Relaxed structures from a DFT study of Br on Se's site in Sb2Se3 (Pnma)

They can include metastable forms and reference structures, such as a clean host or a free molecule. Learned potentials proposed many of the starting structures, and made any amorphous part.

A periodic cell (BrSb24Se35, charge +1), relaxed in r2SCAN+rVV10 with forces of up to 0.12 eV/Å left:
60
Lattice="0 0 -11.609 0 -11.9659 0 -12.0115 0 0" pbc="T T T"
Sb -4.267 -8.967 -11.165
Sb -4.271 -4.978 -11.153
Sb -4.263 -0.987 -11.164
Se -10.53 -9.007 -10.983
Se -10.495 -5.02 -10.95
Se -10.518 -1.054 -10.975
Se -6.637 -8.962 -10.092
Se -6.634 -1.012 -10.094
Se -6.616 -4.99 -10.039
Sb -11.717 -11.003 -9.622
Sb -11.727 -6.999 -9.646
Sb -11.736 -3.037 -9.646
Se -3.468 -10.963 -9.358
Se -3.41 -6.986 -9.365
Se -3.42 -2.982 -9.362
Se -9.477 -10.989 -8.147
Se -9.507 -6.981 -8.107
Se -9.515 -3.04 -8.105
Sb -5.633 -10.946 -7.781
Sb -5.558 -6.951 -7.794
Sb -5.57 -2.963 -7.786
Se -0.638 -8.99 -7.294
Se -0.643 -4.989 -7.278
Se -0.636 -0.974 -7.286
Se -4.436 -8.995 -6.388
Sb -10.19 -8.936 -6.419
Se -4.442 -4.951 -6.399
Sb -10.191 -1.101 -6.401
Se -4.435 -0.919 -6.392
Sb -10.298 -5.015 -6.171
Sb -1.919 -10.935 -5.421
Sb -1.729 -6.966 -5.365
Sb -1.727 -2.96 -5.371
Se -7.562 -11.005 -5.168
Se -7.533 -7.034 -5.203
Se -7.53 -3.014 -5.208
Br -11.395 -10.97 -4.326
Se -11.346 -6.989 -4.325
Se -11.336 -2.997 -4.342
Sb -6.39 -9.01 -3.812
Sb -6.405 -5.018 -3.822
Sb -6.385 -1.021 -3.815
Se -2.479 -8.978 -3.559
Se -2.492 -4.972 -3.57
Se -2.47 -0.966 -3.563
Se -8.553 -8.981 -2.224
Se -8.569 -4.994 -2.245
Se -8.546 -1.01 -2.226
Sb -0.303 -4.968 -2.069
Sb -0.336 -8.93 -1.886
Sb -0.342 -0.99 -1.877
Se -5.375 -10.972 -1.485
Se -5.383 -6.967 -1.487
Se -5.374 -3.01 -1.486
Se -1.543 -2.975 -0.658
Se -1.562 -10.928 -0.599
Se -1.531 -6.931 -0.647
Sb -7.744 -10.984 -0.418
Sb -7.761 -7.002 -0.438
Sb -7.753 -2.999 -0.439

A periodic cell (BrSb24Se35, charge +1), relaxed in r2SCAN+rVV10 with forces of up to 0.11 eV/Å left:
60
Lattice="0 0 -11.609 0 -11.9659 0 -12.0115 0 0" pbc="T T T"
Sb -4.275 -8.961 -11.151
Sb -4.264 -4.973 -11.165
Sb -4.274 -0.989 -11.156
Se -10.486 -8.999 -11.002
Se -10.499 -1.055 -11.026
Se -10.523 -5.018 -10.932
Se -6.639 -8.978 -10.09
Se -6.639 -4.984 -10.089
Se -6.642 -0.993 -10.101
Sb -11.815 -11.002 -9.92
Sb -11.716 -7.026 -9.591
Sb -11.716 -3.002 -9.593
Se -3.444 -10.965 -9.358
Se -3.448 -6.973 -9.355
Se -3.451 -2.982 -9.357
Br -9.503 -10.989 -8.151
Se -9.512 -7.011 -8.065
Se -9.512 -2.99 -8.072
Sb -5.61 -6.951 -7.782
Sb -5.609 -2.967 -7.776
Sb -5.599 -10.939 -7.748
Se -0.637 -8.983 -7.266
Se -0.643 -4.983 -7.301
Se -0.631 -0.967 -7.269
Se -4.444 -8.929 -6.398
Se -4.457 -4.951 -6.402
Se -4.442 -0.969 -6.397
Sb -10.215 -5.004 -6.343
Sb -10.328 -8.87 -6.109
Sb -10.314 -1.126 -6.13
Sb -1.75 -6.964 -5.391
Sb -1.747 -2.958 -5.399
Sb -1.753 -10.943 -5.35
Se -7.528 -11.006 -5.193
Se -7.555 -7.027 -5.199
Se -7.557 -3.021 -5.197
Se -11.327 -6.985 -4.364
Se -11.333 -2.983 -4.363
Se -11.372 -10.966 -4.283
Sb -6.378 -9.013 -3.826
Sb -6.419 -5.017 -3.815
Sb -6.379 -1.019 -3.829
Se -2.406 -4.97 -3.575
Se -2.497 -0.991 -3.552
Se -2.492 -8.95 -3.537
Se -8.548 -8.98 -2.251
Se -8.569 -4.994 -2.23
Se -8.549 -1.005 -2.247
Sb -0.291 -8.91 -2.032
Sb -0.3 -1.009 -2.041
Sb -0.326 -4.955 -1.843
Se -5.375 -10.968 -1.508
Se -5.376 -6.969 -1.492
Se -5.372 -3.004 -1.493
Se -1.479 -10.927 -0.656
Se -1.543 -6.94 -0.626
Se -1.543 -2.951 -0.622
Sb -7.75 -10.987 -0.443
Sb -7.747 -6.991 -0.437
Sb -7.743 -3.01 -0.433

A periodic cell (BrSb24Se35, charge -1), relaxed in r2SCAN+rVV10 with forces of up to 0.11 eV/Å left:
60
Lattice="0 0 -11.609 0 -11.9659 0 -12.0115 0 0" pbc="T T T"
Sb -4.319 -8.907 -11.191
Se -10.436 -8.915 -11.115
Sb -4.333 -4.986 -11.146
Se -10.415 -0.981 -11.108
Sb -4.229 -0.969 -11.057
Se -10.516 -5.034 -11.043
Se -6.69 -8.972 -10.132
Se -6.656 -0.998 -10.111
Sb -0.434 -11.592 -10.006
Se -6.691 -4.969 -10.047
Sb -0.069 -2.653 -10.011
Sb -11.669 -7.051 -9.843
Se -3.493 -6.969 -9.357
Se -3.52 -10.937 -9.338
Se -3.503 -2.975 -9.317
Br -9.421 -11.002 -8.098
Se -9.506 -6.999 -8.103
Se -9.597 -2.948 -8.122
Sb -5.659 -6.927 -7.741
Sb -5.705 -2.953 -7.74
Sb -5.714 -10.925 -7.601
Se -0.667 -4.983 -7.256
Se -0.639 -9.02 -7.221
Se -0.616 -0.943 -7.116
Se -4.409 -8.916 -6.414
Sb -10.209 -4.952 -6.449
Se -4.455 -4.933 -6.428
Se -4.437 -0.945 -6.402
Sb -10.299 -8.832 -6.176
Sb -10.212 -1.153 -6.216
Sb -1.703 -6.986 -5.375
Sb -1.7 -3.053 -5.381
Sb -1.706 -10.9 -5.309
Se -7.497 -7.028 -5.174
Se -7.496 -3.017 -5.17
Se -7.457 -10.981 -5.141
Se -11.286 -6.979 -4.364
Se -11.302 -2.983 -4.327
Se -11.359 -10.949 -4.169
Sb -6.307 -1.039 -3.785
Sb -6.268 -8.97 -3.75
Sb -6.359 -5.025 -3.744
Se -2.468 -8.909 -3.473
Se -2.401 -5.001 -3.531
Se -2.504 -1.036 -3.537
Se -8.512 -8.994 -2.283
Se -8.564 -5 -2.269
Se -8.525 -1 -2.264
Sb -0.24 -0.961 -2.229
Sb -0.194 -8.876 -1.94
Sb -0.231 -5.024 -1.834
Se -5.371 -10.97 -1.498
Se -5.433 -6.955 -1.469
Se -5.391 -3.009 -1.505
Se -1.547 -10.96 -0.778
Se -1.537 -2.957 -0.693
Se -1.561 -6.946 -0.582
Sb -7.737 -10.997 -0.414
Sb -7.927 -7.074 -0.413
Sb -7.764 -3.024 -0.442

A periodic cell (BrSb24Se35, charge +1), relaxed in r2SCAN+rVV10:
60
Lattice="0 0 -11.609 0 -11.9659 0 -12.0115 0 0" pbc="T T T"
Sb -4.254 -8.962 -11.203
Sb -4.253 -0.989 -11.203
Se -10.468 -9.008 -10.999
Se -10.465 -5.029 -10.988
Sb -4.172 -4.974 -11.009
Se -10.463 -1.044 -10.997
Se -6.642 -4.995 -10.196
Se -6.635 -8.953 -10.137
Se -6.629 -1.022 -10.129
Sb -11.63 -11.006 -9.628
Sb -11.656 -7.018 -9.639
Sb -11.65 -3.025 -9.64
Se -3.438 -10.963 -9.416
Se -3.464 -6.968 -9.332
Se -3.461 -2.998 -9.328
Se -9.487 -10.982 -8.059
Se -9.504 -6.995 -8.048
Se -9.499 -3.007 -8.048
Sb -5.594 -10.94 -7.9
Sb -5.665 -6.969 -7.723
Sb -5.668 -2.946 -7.725
Se -0.652 -8.978 -7.31
Se -0.641 -4.984 -7.293
Se -0.654 -0.991 -7.311
Se -4.466 -8.966 -6.466
Se -4.474 -0.949 -6.465
Se -4.467 -4.953 -6.417
Sb -10.29 -8.986 -6.26
Sb -10.29 -1.021 -6.262
Sb -10.278 -5.005 -6.236
Sb -1.758 -10.95 -5.374
Sb -1.756 -6.955 -5.376
Sb -1.752 -2.98 -5.378
Se -7.509 -7.026 -5.167
Se -7.507 -3.002 -5.164
Br -7.561 -11.01 -5.146
Se -11.401 -10.971 -4.312
Se -11.388 -6.985 -4.324
Se -11.385 -2.991 -4.323
Sb -6.369 -5.012 -3.86
Se -2.535 -8.955 -3.566
Sb -6.305 -8.844 -3.591
Se -2.514 -4.973 -3.565
Sb -6.306 -1.172 -3.594
Se -2.532 -0.991 -3.568
Se -8.564 -4.994 -2.277
Se -8.559 -9.005 -2.244
Se -8.554 -0.99 -2.238
Sb -0.374 -8.943 -2
Sb -0.355 -4.955 -1.996
Sb -0.372 -0.965 -2.003
Se -5.413 -7.025 -1.61
Se -5.407 -2.968 -1.597
Se -5.368 -10.973 -1.473
Se -1.545 -10.932 -0.639
Se -1.54 -6.938 -0.631
Se -1.536 -2.959 -0.632
Sb -7.791 -6.969 -0.458
Sb -7.78 -3.036 -0.451
Sb -7.754 -10.985 -0.374

A periodic cell (BrSb24Se35, charge -1), relaxed in r2SCAN+rVV10:
60
Lattice="0 0 -11.609 0 -11.9659 0 -12.0115 0 0" pbc="T T T"
Sb -4.354 -8.872 -11.212
Sb -4.341 -0.893 -11.183
Sb -4.303 -4.849 -11.08
Se -10.568 -9.093 -10.918
Se -10.561 -5.079 -10.886
Se -10.512 -1.112 -10.918
Se -6.646 -8.91 -9.959
Se -6.671 -4.834 -10.001
Se -6.633 -0.899 -9.938
Sb -11.781 -7.075 -9.559
Sb -11.761 -3.059 -9.559
Sb -11.715 -11.089 -9.539
Se -3.482 -6.859 -9.362
Se -3.482 -10.904 -9.311
Se -3.498 -2.906 -9.275
Se -9.557 -7.073 -8.067
Se -9.506 -11.049 -8.044
Sb -5.704 -10.94 -7.961
Sb -5.745 -6.89 -7.999
Se -9.54 -3.068 -8.034
Sb -5.735 -2.84 -7.763
Se -0.654 -9.051 -7.26
Se -0.649 -5.05 -7.26
Se -0.627 -1.061 -7.232
Se -4.387 -8.792 -6.589
Se -4.408 -4.919 -6.514
Se -4.523 -0.882 -6.361
Sb -10.275 -9.083 -6.249
Sb -10.274 -5.093 -6.236
Sb -10.196 -1.145 -6.183
Sb -1.725 -11.06 -5.328
Sb -1.72 -3.027 -5.328
Sb -1.74 -7.031 -5.231
Se -7.572 -6.946 -5.216
Se -7.59 -2.933 -5.208
Br -7.589 -10.948 -5.126
Se -11.359 -11.029 -4.267
Se -11.328 -3.072 -4.297
Sb -5.543 -8.298 -4.215
Se -11.338 -7.046 -4.249
Sb -5.72 -5.385 -4.221
Sb -6.367 -1.094 -3.975
Se -2.461 -9.036 -3.503
Se -2.435 -5.009 -3.49
Se -2.484 -1.061 -3.519
Se -8.561 -8.886 -2.296
Se -8.545 -4.946 -2.295
Se -8.598 -0.92 -2.302
Sb -0.319 -1.02 -1.899
Sb -0.239 -9.008 -1.848
Sb -0.241 -5.001 -1.85
Se -5.396 -2.867 -1.493
Se -5.386 -10.877 -1.401
Se -5.444 -6.92 -1.305
Se -1.551 -10.994 -0.6
Sb -7.871 -10.85 -0.619
Se -1.53 -6.983 -0.605
Sb -7.966 -6.929 -0.591
Sb -7.835 -3.01 -0.606
Se -1.556 -3.005 -0.598

A periodic cell (BrSb24Se35, charge -1), relaxed in r2SCAN+rVV10 with forces of up to 0.11 eV/Å left:
60
Lattice="0 0 -11.609 0 -11.9659 0 -12.0115 0 0" pbc="T T T"
Se -10.404 -8.974 -11.126
Sb -4.318 -4.943 -11.103
Se -10.453 -1.121 -11.114
Sb -4.319 -1.013 -11.128
Sb -4.235 -8.962 -11.035
Se -10.536 -5.009 -10.934
Sb -0.306 -10.429 -10.045
Se -6.649 -8.977 -10.045
Se -6.683 -4.982 -10
Se -6.686 -0.999 -10.045
Sb -0.153 -7.424 -9.899
Sb -11.68 -2.955 -9.797
Se -3.494 -10.977 -9.293
Se -3.494 -6.966 -9.272
Se -3.473 -2.974 -9.299
Br -9.469 -10.961 -8.07
Se -9.619 -7.106 -8.068
Se -9.52 -2.998 -8.057
Sb -5.693 -6.935 -7.674
Sb -5.635 -2.956 -7.713
Sb -5.677 -10.93 -7.625
Se -0.686 -4.999 -7.241
Se -0.66 -9.065 -7.056
Se -0.66 -0.968 -7.142
Se -4.443 -8.932 -6.356
Sb -10.236 -5.097 -6.425
Se -4.464 -4.948 -6.357
Se -4.428 -0.952 -6.362
Sb -10.251 -8.892 -6.165
Sb -10.303 -1.199 -6.138
Sb -1.735 -11.037 -5.276
Sb -1.737 -6.921 -5.333
Sb -1.723 -3.011 -5.318
Se -7.475 -11.013 -5.105
Se -7.506 -7.017 -5.112
Se -7.508 -3.008 -5.105
Se -11.316 -6.997 -4.308
Se -11.303 -3.014 -4.317
Se -11.398 -11.006 -4.099
Sb -6.322 -9.009 -3.758
Sb -6.368 -4.996 -3.692
Sb -6.295 -1.044 -3.712
Se -2.522 -8.936 -3.503
Se -2.392 -4.998 -3.457
Se -2.488 -1.075 -3.432
Se -8.508 -8.974 -2.202
Sb -0.25 -8.977 -2.211
Se -8.572 -4.996 -2.192
Se -8.511 -0.988 -2.21
Sb -0.223 -1.08 -1.942
Sb -0.209 -4.955 -1.724
Se -5.365 -10.962 -1.425
Se -5.367 -6.966 -1.427
Se -5.421 -3.002 -1.418
Se -1.55 -10.915 -0.739
Se -1.555 -6.977 -0.63
Se -1.552 -3.021 -0.538
Sb -7.747 -10.971 -0.356
Sb -7.742 -6.978 -0.364
Sb -7.909 -2.96 -0.358

A periodic cell (BrSb24Se35, charge -1), relaxed in r2SCAN+rVV10 with forces of up to 0.12 eV/Å left:
60
Lattice="0 0 -11.609 0 -11.9659 0 -12.0115 0 0" pbc="T T T"
Sb -4.328 -8.978 -11.111
Sb -4.312 -5.022 -11.121
Se -10.502 -1.033 -11.104
Sb -4.158 -1.028 -11.13
Se -10.564 -9.015 -11.008
Se -10.563 -5.111 -10.933
Sb 0 -11.096 -10.09
Se -6.698 -9.011 -10.054
Se -6.625 -1.028 -10.079
Se -6.695 -5.018 -10.05
Sb -11.809 -2.984 -9.698
Sb -11.781 -7.074 -9.489
Se -3.473 -10.989 -9.308
Se -3.533 -7.009 -9.283
Se -3.495 -3.021 -9.305
Br -9.453 -11.082 -8.227
Se -9.481 -7.058 -8.151
Se -9.538 -2.945 -8.179
Sb -5.692 -2.98 -7.778
Sb -5.674 -10.984 -7.75
Sb -5.706 -6.978 -7.717
Se -0.607 -4.972 -7.452
Se -0.643 -9.079 -7.364
Se -0.688 -1 -7.217
Sb -10.201 -4.988 -6.462
Se -4.506 -8.972 -6.377
Se -4.53 -4.973 -6.383
Se -4.493 -1 -6.391
Sb -10.322 -8.948 -6.226
Sb -10.347 -1.125 -6.152
Sb -1.776 -6.98 -5.373
Sb -1.701 -10.939 -5.287
Sb -1.729 -3.026 -5.327
Se -7.557 -11.039 -5.153
Se -7.583 -7.054 -5.144
Se -7.577 -3.055 -5.148
Se -11.256 -7 -4.618
Se -11.29 -3.066 -4.412
Se -11.322 -10.965 -4.297
Sb -6.367 -9.047 -3.804
Sb -6.4 -5.046 -3.791
Sb -6.366 -1.056 -3.807
Se -2.5 -1.056 -3.551
Se -2.373 -8.844 -3.52
Se -2.337 -5.087 -3.538
Se -8.557 -9.023 -2.223
Se -8.576 -5.016 -2.205
Se -8.536 -1.038 -2.218
Sb -0.077 -8.513 -1.859
Sb -0.355 -1.11 -1.897
Sb -0.124 -5.406 -1.682
Se -5.356 -10.992 -1.48
Se -5.358 -3.036 -1.463
Se -5.413 -7.003 -1.436
Se -1.55 -11.031 -0.685
Se -1.586 -2.935 -0.512
Sb -7.725 -11.05 -0.392
Sb -7.835 -7.033 -0.442
Se -1.734 -7.014 -0.385
Sb -7.725 -3.013 -0.382

A periodic cell (BrSb48Se71, charge +1), relaxed in r2SCAN+rVV10:
120
Lattice="0 11.9659 11.609 0 11.9659 -11.609 -12.0115 0 11.609" pbc="T T T"
Se -0.642 10.991 -7.279
Se -0.641 14.939 -7.277
Sb -1.771 9.003 -5.403
Sb -1.761 12.966 -5.348
Sb -6.365 10.963 -3.812
Se -2.489 7.024 -3.557
Se -2.527 10.953 -3.55
Se -2.527 14.976 -3.549
Se -8.535 10.966 -2.247
Sb -0.314 3.047 -2.061
Sb -0.362 10.979 -1.964
Sb -0.361 14.944 -1.964
Sb -0.362 6.986 -1.918
Sb -0.364 18.941 -1.916
Se -5.368 8.973 -1.496
Se -5.37 12.964 -1.493
Se -5.369 16.952 -1.495
Se -1.538 4.994 -0.639
Se -1.55 8.988 -0.596
Se -1.549 12.963 -0.624
Se -1.55 16.939 -0.596
Se -1.538 20.938 -0.642
Sb -7.741 8.965 -0.438
Sb -7.747 12.959 -0.436
Sb -4.27 6.989 0.448
Sb -4.271 18.948 0.448
Sb -4.271 10.98 0.459
Sb -4.272 14.957 0.458
Se -10.474 10.949 0.606
Se -6.65 6.986 1.507
Se -6.649 10.971 1.507
Se -6.65 14.956 1.507
Sb -11.812 12.969 1.655
Se -3.476 4.989 2.253
Se -3.479 8.985 2.259
Se -3.483 12.966 2.265
Se -3.479 16.948 2.259
Se -3.475 20.942 2.253
Br -9.452 12.962 3.474
Se -9.499 8.967 3.575
Se -9.498 16.965 3.576
Sb -5.643 4.999 3.827
Sb -5.643 8.985 3.825
Sb -5.651 12.969 3.845
Sb -5.642 16.952 3.826
Sb -5.643 20.937 3.826
Se -0.639 7.001 4.308
Se -0.64 10.97 4.329
Se -0.64 14.959 4.326
Se -0.639 18.929 4.306
Se -4.465 2.999 5.187
Se -4.469 6.987 5.193
Se -4.465 10.971 5.196
Se -4.464 14.959 5.197
Se -4.469 18.944 5.193
Se -4.465 22.93 5.186
Sb -10.239 6.934 5.304
Sb -10.237 18.995 5.302
Sb -10.345 10.846 5.507
Sb -10.346 15.084 5.512
Sb -1.771 4.962 6.211
Sb -1.747 12.966 6.235
Sb -1.739 8.963 6.261
Sb -1.741 16.969 6.262
Se -7.536 0.996 6.426
Se -7.542 4.987 6.432
Se -7.554 8.98 6.43
Se -7.547 12.963 6.438
Se -7.553 16.941 6.431
Se -7.541 20.936 6.432
Se -11.373 4.989 7.329
Se -11.356 8.981 7.253
Se -11.388 12.967 7.338
Se -11.355 16.947 7.256
Sb -6.365 2.988 7.798
Sb -6.378 6.98 7.8
Sb -6.369 10.975 7.789
Sb -6.367 14.942 7.792
Sb -6.379 18.935 7.801
Se -2.49 6.941 8.053
Se -2.524 10.982 8.073
Se -2.524 14.949 8.075
Se -8.535 2.989 9.362
Se -8.545 6.979 9.37
Se -8.534 10.964 9.367
Se -8.535 14.956 9.367
Se -8.546 18.943 9.37
Sb -0.311 10.913 9.543
Se -5.37 8.971 10.13
Se -5.37 12.963 10.111
Se -5.372 16.956 10.131
Se -1.479 12.964 10.983
Sb -7.743 4.985 11.17
Sb -7.751 8.967 11.177
Sb -7.749 12.958 11.171
Sb -7.755 16.947 11.176
Sb -4.272 10.968 12.058
Sb -4.271 14.967 12.057
Se -10.473 3.021 12.218
Se -10.483 10.98 12.239
Se -10.483 14.949 12.238
Se -10.496 6.972 12.263
Se -10.496 18.961 12.261
Se -6.65 6.973 13.117
Se -6.646 10.969 13.115
Se -6.645 14.958 13.114
Sb -11.678 4.988 13.64
Sb -11.679 8.991 13.586
Sb -11.664 12.966 13.608
Sb -11.677 16.942 13.584
Sb -11.677 20.95 13.637
Se -3.471 12.966 13.863
Se -9.479 8.998 15.137
Se -9.477 16.931 15.135
Se -9.485 12.964 15.168
Sb -5.638 12.968 15.437
Sb -10.261 10.977 16.976
Sb -10.261 14.952 16.973
Se -11.372 8.976 18.94
Se -11.374 12.967 18.916

A periodic cell (BrSb48Se71, charge -1), relaxed in r2SCAN+rVV10:
120
Lattice="0 11.9659 11.609 0 11.9659 -11.609 -12.0115 0 11.609" pbc="T T T"
Sb -0.288 12.393 -10.128
Se -0.666 14.891 -7.254
Se -0.641 11.016 -7.118
Sb -1.736 8.986 -5.411
Sb -1.741 12.935 -5.36
Sb -6.311 10.948 -3.855
Se -2.525 7.015 -3.533
Se -2.559 10.939 -3.532
Se -2.56 15.015 -3.529
Se -8.503 10.949 -2.331
Sb -0.365 14.897 -2.055
Sb -0.227 3.091 -1.96
Sb -0.377 7.004 -1.958
Sb -0.406 10.973 -1.995
Sb -0.226 18.857 -1.847
Se -5.362 8.968 -1.531
Se -5.366 12.945 -1.526
Se -5.393 16.932 -1.523
Se -1.539 20.937 -0.775
Se -1.555 5.012 -0.635
Se -1.559 8.973 -0.57
Se -1.549 12.969 -0.625
Se -1.559 16.951 -0.593
Sb -7.741 8.971 -0.483
Sb -7.746 12.932 -0.47
Sb -4.293 6.999 0.443
Se -10.372 10.946 0.439
Sb -4.298 14.939 0.414
Sb -4.303 18.887 0.412
Sb -4.268 10.97 0.459
Se -6.693 14.926 1.445
Se -6.688 6.995 1.48
Se -6.677 10.966 1.452
Sb -0.178 21.394 1.534
Se -3.49 5.007 2.239
Se -3.506 16.912 2.229
Se -3.481 20.911 2.225
Se -3.532 8.982 2.266
Se -3.525 12.957 2.25
Se -9.623 9.008 3.523
Br -9.461 12.896 3.495
Se -9.507 16.901 3.534
Sb -5.662 4.999 3.812
Sb -5.664 16.933 3.817
Sb -5.662 20.916 3.799
Sb -5.715 8.98 3.857
Sb -5.692 12.956 3.867
Se -0.635 6.973 4.304
Se -0.631 10.978 4.293
Se -0.7 18.944 4.343
Se -0.658 14.978 4.36
Se -4.441 3.008 5.143
Se -4.458 18.913 5.144
Se -4.442 22.92 5.139
Sb -10.256 7.038 5.214
Se -4.482 7.001 5.172
Se -4.477 10.965 5.178
Se -4.464 14.932 5.179
Sb -10.214 18.927 5.217
Sb -10.223 10.786 5.412
Sb -10.349 15.008 5.459
Sb -1.757 4.925 6.22
Sb -1.732 8.864 6.224
Sb -1.765 13.058 6.253
Sb -1.725 17.017 6.265
Se -7.492 0.992 6.392
Se -7.516 4.983 6.419
Se -7.524 8.98 6.444
Se -7.521 16.923 6.418
Se -7.498 20.915 6.399
Se -7.52 12.956 6.455
Se -11.333 16.911 7.227
Se -11.368 5.002 7.345
Se -11.347 8.98 7.282
Se -11.421 12.993 7.436
Sb -6.311 2.998 7.762
Sb -6.356 6.97 7.839
Sb -6.348 10.966 7.805
Sb -6.332 14.935 7.816
Sb -6.332 18.912 7.781
Se -2.532 10.937 8.009
Se -2.449 6.943 8.055
Se -2.506 14.943 8.093
Sb -0.234 10.956 9.248
Se -8.503 2.974 9.299
Se -8.559 6.981 9.341
Se -8.533 14.942 9.346
Se -8.521 18.93 9.312
Se -8.531 10.96 9.362
Se -5.374 8.946 10.11
Se -5.37 12.967 10.113
Se -5.377 16.958 10.109
Se -1.554 12.919 10.807
Sb -7.834 4.901 11.145
Sb -7.753 8.936 11.163
Sb -7.753 12.96 11.161
Sb -7.802 16.981 11.153
Se -10.445 3.168 12.042
Sb -4.292 14.998 12.021
Sb -4.247 10.962 12.082
Se -10.472 18.804 12.109
Se -10.49 7.032 12.233
Se -10.467 14.9 12.218
Se -10.484 10.983 12.254
Se -6.664 6.956 13.12
Se -6.633 10.96 13.116
Se -6.653 14.962 13.106
Sb -11.647 4.94 13.44
Sb -11.706 16.948 13.39
Sb -11.698 9.004 13.584
Sb -11.661 12.957 13.619
Se -3.481 12.971 13.836
Se -9.472 8.99 15.119
Se -9.507 16.983 15.088
Se -9.479 13.002 15.163
Sb -5.66 12.963 15.449
Sb -10.276 10.988 16.945
Sb -10.251 15.08 16.909
Se -11.358 8.973 18.907
Se -11.381 12.957 18.937

A periodic cell (BrSb48Se71, charge -1), relaxed in r2SCAN+rVV10:
120
Lattice="0 11.9659 11.609 0 11.9659 -11.609 -12.0115 0 11.609" pbc="T T T"
Se -0.673 11.015 -7.219
Se -0.634 14.868 -7.093
Sb -1.769 9.009 -5.367
Sb -1.746 12.96 -5.332
Sb -6.309 10.924 -3.811
Se -2.453 6.996 -3.53
Se -2.557 10.889 -3.502
Se -2.558 14.968 -3.505
Sb -0.246 2.982 -2.316
Se -8.5 10.964 -2.277
Sb -0.37 10.991 -2.012
Sb -0.399 14.918 -1.976
Sb -0.376 18.895 -1.931
Sb -0.238 7.051 -1.827
Se -5.388 8.979 -1.493
Se -5.366 12.965 -1.49
Se -5.365 16.936 -1.502
Se -1.546 4.972 -0.747
Se -1.567 8.954 -0.553
Se -1.554 12.937 -0.607
Se -1.562 16.932 -0.554
Se -1.559 20.893 -0.627
Sb -7.825 9.027 -0.433
Sb -7.748 12.961 -0.441
Sb -4.299 7.024 0.446
Sb -4.295 10.977 0.449
Se -10.446 10.773 0.456
Sb -4.266 14.952 0.486
Sb -4.296 18.923 0.458
Sb -0.312 1.585 1.514
Se -6.666 6.987 1.534
Se -6.688 10.979 1.482
Se -6.672 14.943 1.483
Sb -0.175 4.544 1.569
Se -3.485 4.996 2.251
Se -3.507 8.998 2.262
Se -3.516 12.956 2.279
Se -3.528 16.935 2.288
Se -3.497 20.908 2.256
Br -9.458 12.989 3.522
Se -9.628 16.887 3.548
Se -9.513 9.006 3.556
Sb -5.661 5.004 3.837
Sb -5.666 8.992 3.846
Sb -5.661 20.927 3.835
Sb -5.688 12.968 3.887
Sb -5.707 16.943 3.873
Se -0.633 14.927 4.324
Se -0.644 18.928 4.33
Se -0.695 6.964 4.377
Se -0.654 10.929 4.381
Se -4.44 2.995 5.169
Sb -10.226 6.986 5.244
Se -4.461 7.003 5.175
Se -4.468 10.985 5.208
Se -4.48 14.955 5.207
Sb -10.25 18.863 5.241
Se -4.485 18.923 5.198
Se -4.441 22.913 5.17
Sb -10.219 15.109 5.44
Sb -10.352 10.893 5.481
Sb -1.736 4.935 6.221
Sb -1.736 17.034 6.247
Sb -1.719 8.882 6.282
Sb -1.764 12.847 6.274
Se -7.493 0.968 6.421
Se -7.501 4.976 6.421
Se -7.532 8.969 6.444
Se -7.516 20.919 6.445
Se -7.525 12.943 6.477
Se -7.526 16.924 6.469
Se -11.341 8.992 7.245
Se -11.364 4.977 7.322
Se -11.341 16.92 7.291
Se -11.426 12.9 7.462
Sb -6.318 2.971 7.782
Sb -6.337 6.972 7.802
Sb -6.34 10.956 7.827
Sb -6.351 14.929 7.825
Sb -6.358 18.927 7.857
Se -2.531 14.964 8.029
Se -2.513 6.915 8.086
Se -2.508 10.958 8.116
Se -8.504 2.986 9.311
Se -8.525 6.964 9.338
Se -8.54 10.957 9.363
Se -8.532 14.945 9.386
Se -8.558 18.929 9.369
Sb -0.231 10.845 9.66
Se -5.377 8.946 10.137
Se -5.377 12.941 10.136
Se -5.38 16.963 10.142
Se -1.561 12.999 10.83
Sb -7.747 4.96 11.156
Sb -7.808 8.914 11.17
Sb -7.762 12.934 11.183
Sb -7.763 16.963 11.185
Sb -4.295 10.921 12.04
Se -10.377 3.017 12.085
Se -10.468 7.104 12.123
Sb -4.262 14.954 12.097
Se -10.467 11.008 12.239
Se -10.486 14.923 12.271
Se -10.498 18.881 12.257
Se -6.688 6.949 13.112
Se -6.656 10.945 13.126
Se -6.645 14.944 13.135
Sb -11.687 8.958 13.425
Sb -11.653 20.983 13.464
Sb -11.662 12.954 13.635
Sb -11.701 16.909 13.598
Se -3.486 12.94 13.853
Se -9.497 8.924 15.115
Se -9.481 16.919 15.143
Se -9.485 12.911 15.187
Sb -5.658 12.961 15.475
Sb -10.25 10.834 16.937
Sb -10.274 14.929 16.966
Se -11.363 8.941 18.97
Se -11.379 12.95 18.951
